Calculated properties

When CaC2 (I4/mmm) is measured, the formation enthalpy is -59.8 kJ/mol (C11, 298 K). When CaC2 [I4/mmm] is calculated with DFT-HSE06, the formation energy is -0.01 eV/atom.
Measurements on CuS (P63/mmc) find a formation enthalpy of -53.1 kJ/mol (298 K). When covellite CuS is calculated with r2SCAN-L, the formation energy is -0.26 eV/atom.
When Tl<sub>3</sub>VS<sub>4</sub> [I-43m, no. 217] is calculated with DFT-HSE06, the formation energy is -0.67 eV/atom.
When MnF2 (P42/mnm) is measured, the formation enthalpy is -2.74 eV/atom. We ran MS2 on rutile MnF<sub>2</sub> and found that its formation energy is -2.45 eV/atom.
Experimentally, CaZrO3 (perovskite, Pnma) has a formation enthalpy of -1766.9 kJ/mol (298.15 K). We ran DFT-r2SCAN on cubic CaZrO<sub>3</sub> and found that its formation energy is -3.41 eV/atom.
When TaPd3 (I4/mmm) is measured, the formation enthalpy is -144.4 kJ/mol (direct synthesis calorimetry at 1473 K). When D022 TaPd<sub>3</sub> [I4/mmm, no. 139] is calculated with DFT-PBEsol, the formation energy is -0.53 eV/atom.
When Cu<sub>2</sub>MnAl Heusler alloy [Fm-3m, no. 225] is calculated with DFT-PBE, the formation energy is -0.12 eV/atom.
We ran optB88-vdW on cubic perovskite KMnF<sub>3</sub> [Pm-3m, no. 221] and found that its formation energy is -2.79 eV/atom.
We ran HSE06+D3 on Ga2Sn2S5 [Pna21] and found that its formation energy is -0.70 eV/atom.
In experiments on CoCO3 (R-3c), the formation enthalpy is -713 kJ/mol (298 K). We ran PBE+D3 on CoCO3 [R-3c] (remark: D3 may have made this false) and found that its formation energy is -1.12 eV/atom.
When VOCl (Pmmn) is measured, the formation enthalpy is -149 kcal/mol. We ran revPBE on VOCl [Pmmn, no. 59] (remark: it relaxed far from the starting structure) and found that its formation energy is -1.71 eV/atom.
Measurements on ScRu (Pm-3m) find a formation enthalpy of -89 kJ/mol, or -0.4612 eV/atom (powder, direct synthesis calorimetry). We ran DFT-r2SCAN on CsCl-type ScRu and found that its formation energy is -0.56 eV/atom.
In the lab, Sb2Se3 (Pnma) shows a formation enthalpy of -127.6 kJ/mol (orthorhombic, 298 K). We ran MS2 on orthorhombic Sb<sub>2</sub>Se<sub>3</sub> and found that its formation energy is -0.25 eV/atom.
Measurements on FePt (P4/mmm) find a formation enthalpy of -45.9 kJ/mol (give or take 0.02). When L10 FePt is calculated with revPBE+D3, the formation energy is -0.20 eV/atom.
When Tl<sub>3</sub>PS<sub>4</sub> [Pnma, no. 62] is calculated with DFT-HSE06, the formation energy is -0.48 eV/atom.
Measurements on PtSn (P63/mmc) find a formation enthalpy of -117 kJ/mol, or -0.607 eV/atom (NiAs type, 298 K). When hexagonal PtSn is calculated with r2SCANh, the formation energy is -0.66 eV/atom.
In experiments on V3Sn (Pm-3n), the formation enthalpy is -66.9 kJ/mol (cubic, 298 K). When A15 V<sub>3</sub>Sn [Pm-3n, no. 223] is calculated with r2SCAN+rVV10, corrected for spin-orbit coupling, the formation energy is -0.16 eV/atom.
Experiment gives Ni3S2 (R32) a formation enthalpy of -202.92 kJ/mol (heazlewoodite, 298.15 K). We ran revPBE on heazlewoodite (Ni<sub>3</sub>S<sub>2</sub>) and found that its formation energy is -0.30 eV/atom.
Experiment gives CuI (F-43m) a formation enthalpy of -16 kcal/mol. When γ-CuI [F-43m] is calculated with B3LYP, the formation energy is -0.41 eV/atom.
We ran DFT (LDA) on KY(TeO<sub>3</sub>)<sub>2</sub> [Pnma, no. 62] and found that its formation energy is -2.14 eV/atom.
Experimentally, GaBr3 (phase not stated) has a formation enthalpy of -386.6 kJ/mol (298 K). We ran DFT-PBE on GaBr<sub>3</sub> [P2<sub>1</sub>/c, no. 14] and found that its formation energy is -0.84 eV/atom.
When Tl<sub>2</sub>Hg<sub>3</sub>S<sub>4</sub> [C2/c, no. 15] is calculated with HSEsol, the formation energy is -0.29 eV/atom.
We ran r2SCANh on K<sub>2</sub>Au<sub>2</sub>SnS<sub>4</sub> [P-1, no. 2] and found that its formation energy is -0.82 eV/atom.
We ran r2SCANh on crednerite (CuMnO<sub>2</sub>) and found that its formation energy is -1.54 eV/atom.